| Compound | Case | Theory | Volume [A^3/atom] | lab value |
|---|---|---|---|---|
| gamma-Au$_9$In$_4$ | (001) biaxial strain, ε = -1.5% | BEEF-vdW | 20.0 | unstrained Au9In4 (P-43m): volume 18.34 Å³/atom (diffraction) |